Computed values

Task: estimate the PBE+D3(BJ) result for YCBr (space group C2/m).
Answer: mean spacing of the layers 9.788 Å

Task: estimate the PBE result for a (010) slab of MoP2 (space group Cmc2_1) (11.2 Å thick film).
Answer: density of states within about 0.2 eV of the Fermi level 0.247 states/eV per atom

Q: What does PBEsol give for a neutral Ti vacancy defect (Vac_{Ti}) (site 1 of 5) in IrTi5Hf2Si8 (space group Pm) (calculated in a cell of 32 atoms)?
A: The mean outward shift of the defect site's first shell of neighbours is -0.136 Å and the largest shift of a host atom is 0.191 Å.

Q: What does SevenNet-l3i5 (machine-learned potential) give for PtTeSe (space group P3m1) (remark: doubtful: it includes the strain energy of another functional's geometry)?
A: The energy of mixing from PtSe2 and PtTe2 in the P-3m1 structure is 18.49 meV/atom.

Task: estimate the PBEsol result for AlIn4P4Sb (space group I-4).
Answer: volume 25.7 Å³/atom

Q: What does r2SCAN give for MgSnGeO5 (space group Amm2) (remark: doubtful)?
A: The hole mass (harmonic mean over directions) is 2.034 m_e.

Task: estimate the PBE result for ScHfMg2Ca2Ge4 (space group Amm2) (remark: doubtful: it includes the strain energy of another functional's geometry).
Answer: formation energy -0.52 eV/atom

Task: estimate the r2SCAN result for a neutral native C interstitial (C_{i}) in ε-W2C (calculated in a cell of 27 atoms).
Answer: largest shift of a host atom 0.138 Å

Q: What does PBEsol give for Li2NbBiO6 (space group R-3)?
A: The electron effective mass is 0.72 m_e.

Task: estimate the MACE-MPA-0 (machine-learned potential) result for Al2Ga2GeO8 (space group C2/m).
Answer: formation energy -2.42 eV/atom

Task: estimate the B3LYP result for a neutral Al vacancy defect (Vac_{Al}) in AlInP2 (space group P3m1) (calculated in a cell of 36 atoms).
Answer: computed widest gap near the Fermi level 1.584 eV, computed gap between filled and empty levels 0.490 eV and largest spin moment on one atom 0.124 μB
As measured, In0.5Al0.5P (zincblende random alloy, F-43m) has a smallest direct gap of 2.6 eV (film, low-temperature optical absorption).

Q: What does TPSS give for Pt3Au2Ag (space group Amm2) (remark: doubtful: it includes the strain energy of another functional's geometry)?
A: The formation energy is 0.02 eV/atom.